Compound  Space group  System  Functional  Remark  Result  experiment
orthorhombic RuSrO₃  Imma, orthorhombic  -  revPBE  -  mean density of states in a window of roughly ±0.4 eV centred on E_F 0.459 states/eV per atom; degree of spin polarisation around E_F -31.79 %; maximum site-projected spin moment 1.027 Bohr magnetons  RuSrO3 (perovskite, Pnma): ordered moment 1.4 μB (for Ru, neutron diffraction)
orthorhombic Sn₃AlV₁₂  Pmmm, orthorhombic  pressurized to 10 GPa  r2SCAN+rVV10  doubtful  mean density of states in a window of roughly ±0.4 eV centred on E_F 1.110 states/eV per atom  -
tetragonal Ru₇Ti₂Ta₅  P4/mmm, tetragonal  +1.5% isotropic strain within the (001) plane  DFT (PBEsol)  -  mean density of states in a window of roughly ±0.4 eV centred on E_F 0.906 states/eV per atom; energy relative to the unstrained structure 4.828 meV/atom; average in-plane normal stress (+ tensile, − compressive) 3.611 GPa  -
orthorhombic Al₄CuTi  Cmme, orthorhombic  -  DFT (PBEsol)  -  mean density of states in a window of roughly ±0.4 eV centred on E_F 0.592 states/eV per atom  -
Zr3NbTi4Si8  Pmm2  +2.4% biaxial strain in the (010) plane  DFT (PBE)  -  mean density of states in a window of roughly ±0.4 eV centred on E_F 0.590 states/eV per atom; energy relative to the unstrained structure 6.635 meV/atom; average in-plane normal stress (+ tensile, − compressive) 2.304 GPa  -
rhombohedral PbMnO₃  R3c, rhombohedral  -  DFT (r2SCAN)  not the ground state  mean density of states in a window of roughly ±0.4 eV centred on E_F 0.247 states/eV per atom; degree of spin polarisation around E_F 80.32 %; maximum site-projected spin moment 3.021 Bohr magnetons  -
trigonal Al₂W₃Ti₃C₄  P3m1, trigonal  -  DFT (r2SCAN)  -  mean density of states in a window of roughly ±0.4 eV centred on E_F 0.370 states/eV per atom  -
tetragonal TaTiO₄  I4₁md, tetragonal  -  DFT (r2SCAN)  -  mean density of states in a window of roughly ±0.4 eV centred on E_F 0.303 states/eV per atom; degree of spin polarisation around E_F 75.38 %; maximum site-projected spin moment 0.741 Bohr magnetons  -
Zr5Ge3  P63/mcm  +2% uniaxial strain along [0001]  DFT (PBE)  -  mean density of states in a window of roughly ±0.4 eV centred on E_F 0.544 states/eV per atom; longitudinal stress in uniaxial tension (+) or compression (−) 4.078 GPa  -
PdPt2Te3  Cmc21  +1% biaxial strain in the (001) plane  DFT (PBE)  -  mean density of states in a window of roughly ±0.4 eV centred on E_F 0.570 states/eV per atom; average in-plane normal stress (+ tensile, − compressive) 1.673 GPa  -
trigonal B₂NSb  P3m1, trigonal  -  LAK  -  mean density of states in a window of roughly ±0.4 eV centred on E_F 0.207 states/eV per atom  -
hexagonal WHfN₂  P-6, hexagonal  +1.5% isotropic strain within the (0001) plane  DFT (PBEsol)  -  mean density of states in a window of roughly ±0.4 eV centred on E_F 0.162 states/eV per atom; energy relative to the unstrained structure 10.01 meV/atom; average in-plane normal stress (+ tensile, − compressive) 9.325 GPa  -
tetragonal VO₂  I4/mmm, tetragonal  +0.5% isotropic strain within the (100) plane  DFT (PBEsol)  -  mean density of states in a window of roughly ±0.4 eV centred on E_F 0.511 states/eV per atom; degree of spin polarisation around E_F 45.21 %; maximum site-projected spin moment 0.711 Bohr magnetons; energy relative to the unstrained structure 0.131 meV/atom; average in-plane normal stress (+ tensile, − compressive) 0.208 GPa  -
monoclinic ordered PdTe₀.₅Se₀.₅S  P2₁, monoclinic  -  DFT-LDA  -  mean density of states in a window of roughly ±0.4 eV centred on E_F 0.188 states/eV per atom  -
rhombohedral Mn₂Cd₃Te₅  R-3m, rhombohedral  spin polarisation off  DFT (PBE)  -  mean density of states in a window of roughly ±0.4 eV centred on E_F 0.842 states/eV per atom  -
orthorhombic Ni₉Fe₂Mn  Cmmm, orthorhombic  +1.5% isotropic strain within the (100) plane  LAK  -  mean density of states in a window of roughly ±0.4 eV centred on E_F 0.412 states/eV per atom; degree of spin polarisation around E_F -38.57 %; maximum site-projected spin moment 3.660 Bohr magnetons  -
tetragonal V₄TiSi₃  I4/mcm, tetragonal  (001)-plane biaxial strain: +2.4%, cell clamped out of plane  DFT (r2SCAN)  doubtful: the average over energy may be far from the value at the Fermi level itself, and can even change the other way  mean density of states in a window of roughly ±0.4 eV centred on E_F 0.772 states/eV per atom  -
Ti3VO8  C222  -3% uniaxial strain along [100]  DFT (PBE)  doubtful  mean density of states in a window of roughly ±0.4 eV centred on E_F 0.273 states/eV per atom; degree of spin polarisation around E_F 91.23 %  -
trigonal TaSiC₂  P3m1, trigonal  +3% isotropic strain within the (0001) plane  DFT (PBE)  -  mean density of states in a window of roughly ±0.4 eV centred on E_F 0.270 states/eV per atom  -
Hf2Co12P7  P-6  spins alternating (0001) planes  DFT-LDA  -  mean density of states in a window of roughly ±0.4 eV centred on E_F 0.786 states/eV per atom; degree of spin polarisation around E_F -12.27 %; maximum site-projected spin moment 0.528 Bohr magnetons  -
ZrMo2N3  P6322  +1.2% biaxial strain in the (11-20) plane  DFT (PBE)  -  mean density of states in a window of roughly ±0.4 eV centred on E_F 0.403 states/eV per atom  -
hexagonal MnBe₂  P6₃/mmc, hexagonal  -0.8% isotropic strain within the (0001) plane  TPSS  -  mean density of states in a window of roughly ±0.4 eV centred on E_F 0.638 states/eV per atom  -
tetragonal Co₁₁Nb₅  P4mm, tetragonal  -  DFT (PBEsol)  -  mean density of states in a window of roughly ±0.4 eV centred on E_F 1.124 states/eV per atom; degree of spin polarisation around E_F -13.60 %; maximum site-projected spin moment 0.800 Bohr magnetons  -
hexagonal ordered Ta₀.₂₅Nb₀.₇₅S₂  P-6m2, hexagonal  -  PBE+D3(BJ)  doubtful  mean density of states in a window of roughly ±0.4 eV centred on E_F 0.659 states/eV per atom  -
orthorhombic Pt₂PdSe₃  Cmc2₁, orthorhombic  lattice parameters set to PdPt₂Te₃ values  DFT (PBE)  -  mean density of states in a window of roughly ±0.4 eV centred on E_F 0.626 states/eV per atom  -
cubic MnTe₂  Pa-3, cubic  -  DFT-LDA  -  mean density of states in a window of roughly ±0.4 eV centred on E_F 0.943 states/eV per atom; degree of spin polarisation around E_F -79.61 %; maximum site-projected spin moment 1.164 Bohr magnetons  ordered moment 4.28 μB (for Mn, at 4 K)
orthorhombic Ni₂RuTiSi₈  Cmmm, orthorhombic  pressurized to 12 GPa  DFT (r2SCAN)  -  mean density of states in a window of roughly ±0.4 eV centred on E_F 0.258 states/eV per atom  -
Hf3ZrTi2N6  Pm  +1.5% biaxial strain in the (001) plane  LAK  -  mean density of states in a window of roughly ±0.4 eV centred on E_F 0.362 states/eV per atom  -
tetragonal Ta₃Ti₃C₄N₂  P4mm, tetragonal  [110]–[001] shear strain: +3.6%  DFT (r2SCAN)  -  mean density of states in a window of roughly ±0.4 eV centred on E_F 0.343 states/eV per atom  -
Nb2CN  Cmmm  -  MS2  -  mean density of states in a window of roughly ±0.4 eV centred on E_F 0.382 states/eV per atom  -
hexagonal NbPI  P-6m2, hexagonal  -  LAK  -  mean density of states in a window of roughly ±0.4 eV centred on E_F 0.550 states/eV per atom  -
NbWMo2Se8  P3m1  at 2 GPa  DFT (PBEsol)  -  mean density of states in a window of roughly ±0.4 eV centred on E_F 0.218 states/eV per atom  -